[PET-OMat-S+D3(BJ) (machine-learned potential)] Ge2CO6 (C222, orthorhombic), at 5 GPa: volume per atom = 12.6 Å3/atom
[GGA-PBE] La5Fe6Co13 (R-3m): volume per atom = 15.3 Å3/atom
[MACE-MPA-0 (machine-learned potential)] wurtzite CuCl: volume per atom = 20.1 Å3/atom [measured: volume 21.25 Å³/atom (diffraction)]
[GGA-PBEsol] Pb2ZrSnO6 (P4/mmm): volume per atom = 13.9 Å3/atom
[SevenNet-l3i5 (machine-learned potential)] cubic Laves phase ScCo2: volume per atom = 13.6 Å3/atom [measured: volume 13.63 Å³/atom (diffraction)]
[GGA-PBEsol] V3Fe3Co2 (P-4m2, tetragonal), +0.5% biaxial strain in the (001) plane: volume per atom = 11.4 Å3/atom
[GGA-PBE] HfMnP (Pnma, orthorhombic): volume per atom = 14.2 Å3/atom
[GGA-PBEsol] ordered Sn0.25Si0.75O2 (Fmm2, orthorhombic): volume per atom = 20.1 Å3/atom